Calculated properties

CuCaN (P63/mmc, #194)
functional: PET-MAD-S 1.6 (machine-learned potential)
isotropic shear modulus μ (Hill approximation): 50.91 GPa
isotropic Young's modulus in the Voigt–Reuss–Hill (VRH) scheme: 132.6 GPa
second-order elastic constant C11: 191.9 GPa
second-order elastic constant C12: 108.2 GPa
second-order elastic constant C13: 60.64 GPa
second-order elastic constant C33: 173.6 GPa

bromellite (beryllium oxide), (0001) plane strained biaxially by -1.5%
functional: PBEsol
isotropic shear modulus μ (Hill approximation): 159.0 GPa
isotropic Young's modulus in the Voigt–Reuss–Hill (VRH) scheme: 390.6 GPa
second-order elastic constant C11: 478.8 GPa
second-order elastic constant C12: 153.0 GPa
second-order elastic constant C13: 96.29 GPa
experiment: unstrained BeO (bromellite, P63mc): C11 = 470 GPa, C12 = 126.5 GPa (single crystal); unstrained BeO (wurtzite, P63mc): shear modulus = 167 GPa, Young's modulus = 310 GPa (ceramic, 298 K), C13 = 88.48 GPa (single crystal, 298 K, adiabatic)

CaSr (P4/mmm, #123)
functional: PET-OMAD-S (machine-learned potential)
isotropic shear modulus μ (Hill approximation): 7.51 GPa
isotropic Young's modulus in the Voigt–Reuss–Hill (VRH) scheme: 19.18 GPa
max. Γ phonon freq. (computed cell): 139.6 cm-1
ΔE_mix vs. Fm-3m Ca and Fm-3m Sr: 13.23 meV atom⁻¹
Voigt-Reuss-Hill Poisson ratio ν_VRH: 0.278
longitudinal wave speed cL in a polycrystal: 3.249 km s⁻¹

cristobalite-type boron phosphate
functional: PBEsol
isotropic shear modulus μ (Hill approximation): 59.66 GPa
isotropic Young's modulus in the Voigt–Reuss–Hill (VRH) scheme: 132.5 GPa
second-order elastic constant C11: 144.4 GPa
second-order elastic constant C12: -37.97 GPa
second-order elastic constant C13: 43.67 GPa

rock-salt CsCl (Fm-3m)
functional: PBEsol
isotropic shear modulus μ (Hill approximation): 6.66 GPa
isotropic Young's modulus in the Voigt–Reuss–Hill (VRH) scheme: 17.37 GPa
second-order elastic constant C11: 34.14 GPa
second-order elastic constant C12: 5.20 GPa
second-order elastic constant C44: 3.72 GPa
experiment: CsCl (Pm-3m): shear modulus = 10 GPa, Young's modulus = 25 GPa

face-centered cubic platinum
functional: PET-OMAD-S (machine-learned potential)
isotropic shear modulus μ (Hill approximation): 39.67 GPa
isotropic Young's modulus in the Voigt–Reuss–Hill (VRH) scheme: 113.3 GPa
second-order elastic constant C11: 296.9 GPa
second-order elastic constant C12: 246.9 GPa
second-order elastic constant C44: 54.09 GPa
max. Γ phonon freq. (computed cell): 195.6 cm-1
experiment: shear modulus = 61.2 GPa (fcc), Young's modulus = 173 GPa (fcc, 293 K), C11 = 346.7 GPa (single crystal, 300 K), C12 = 251 GPa (cubic, single crystal, 298 K), C44 = 76.5 GPa (single crystal, 300 K)

2H-SnS2 (P-3m1)
functional: PBE+D3(BJ)
isotropic shear modulus μ (Hill approximation): 23.11 GPa
isotropic Young's modulus in the Voigt–Reuss–Hill (VRH) scheme: 57.02 GPa
second-order elastic constant C11: 126.0 GPa
second-order elastic constant C12: 32.83 GPa
second-order elastic constant C13: 13.90 GPa

wurtzite CdS (P63mc)
functional: PBEsol
isotropic shear modulus μ (Hill approximation): 17.34 GPa
isotropic Young's modulus in the Voigt–Reuss–Hill (VRH) scheme: 47.56 GPa
second-order elastic constant C11: 86.06 GPa
second-order elastic constant C12: 52.58 GPa
second-order elastic constant C13: 45.48 GPa
experiment: shear modulus = 15 GPa, Young's modulus = 42 GPa (hexagonal, polycrystal, 293 K), C11 = 90.7 GPa, C12 = 52.1 GPa (hexagonal (6mm), single crystal), C13 = 51 GPa

AgBaTeF (P4/nmm, #129)
functional: PET-OMAD-S (machine-learned potential)
isotropic shear modulus μ (Hill approximation): 15.64 GPa
isotropic Young's modulus in the Voigt–Reuss–Hill (VRH) scheme: 42.00 GPa
second-order elastic constant C11: 82.70 GPa
second-order elastic constant C12: 28.73 GPa
second-order elastic constant C13: 37.37 GPa
second-order elastic constant C33: 44.96 GPa

V3Ta (Fm-3m, #225)
functional: PET-OMAD-S (machine-learned potential)
isotropic shear modulus μ (Hill approximation): 10.59 GPa
isotropic Young's modulus in the Voigt–Reuss–Hill (VRH) scheme: 31.09 GPa
max. Γ phonon freq. (computed cell): 257.0 cm-1
ΔE_mix vs. Im-3m V and Im-3m Ta: 40.10 meV atom⁻¹
Voigt-Reuss-Hill Poisson ratio ν_VRH: 0.469
longitudinal wave speed cL in a polycrystal: 4.277 km s⁻¹

delafossite copper gallium oxide (R-3m, #166), pressure: 5 GPa
functional: PET-OMAD-S (machine-learned potential)
isotropic shear modulus μ (Hill approximation): 55.79 GPa
isotropic Young's modulus in the Voigt–Reuss–Hill (VRH) scheme: 152.1 GPa
second-order elastic constant C11: 264.1 GPa
second-order elastic constant C12: 101.6 GPa
second-order elastic constant C13: 120.2 GPa
second-order elastic constant C33: 540.8 GPa

ZnTe (F-43m)
functional: PBEsol
isotropic shear modulus μ (Hill approximation): 24.15 GPa
isotropic Young's modulus in the Voigt–Reuss–Hill (VRH) scheme: 62.75 GPa
second-order elastic constant C11: 72.90 GPa
second-order elastic constant C12: 41.57 GPa
second-order elastic constant C44: 32.29 GPa
experiment: shear modulus = 23 GPa (polycrystal, 298 K), Young's modulus = 61.3 GPa (bulk sample, nanoindentation), C11 = 72.2 GPa (cubic), C12 = 40.7 GPa (cubic), C44 = 31.3 GPa (298 K)

HfAlC2 (P-6m2, #187)
functional: PET-OMat-S (machine-learned potential)
isotropic shear modulus μ (Hill approximation): 66.43 GPa
isotropic Young's modulus in the Voigt–Reuss–Hill (VRH) scheme: 175.8 GPa
Voigt-Reuss-Hill Poisson ratio ν_VRH: 0.323
longitudinal wave speed cL in a polycrystal: 5.976 km s⁻¹
polycrystalline transverse sound velocity: 3.054 km s⁻¹
Debye temperature from elastic constants: 429.1 K

PbY3C (Pm-3m, #221)
functional: PET-OMAD-S (machine-learned potential)
isotropic shear modulus μ (Hill approximation): 63.24 GPa
isotropic Young's modulus in the Voigt–Reuss–Hill (VRH) scheme: 149.7 GPa
second-order elastic constant C11: 180.1 GPa
second-order elastic constant C12: 28.22 GPa
second-order elastic constant C44: 55.94 GPa
Voigt-Reuss-Hill Poisson ratio ν_VRH: 0.184

B4 magnesium sulfide
functional: PBEsol
isotropic shear modulus μ (Hill approximation): 17.67 GPa
isotropic Young's modulus in the Voigt–Reuss–Hill (VRH) scheme: 48.14 GPa
second-order elastic constant C11: 84.77 GPa
second-order elastic constant C12: 50.35 GPa
second-order elastic constant C13: 44.20 GPa

HgCdSeTe (R3m, #160)
functional: PBEsol
isotropic shear modulus μ (Hill approximation): 14.09 GPa
isotropic Young's modulus in the Voigt–Reuss–Hill (VRH) scheme: 38.35 GPa
second-order elastic constant C11: 70.09 GPa
second-order elastic constant C12: 37.01 GPa
second-order elastic constant C13: 31.80 GPa
second-order elastic constant C33: 72.57 GPa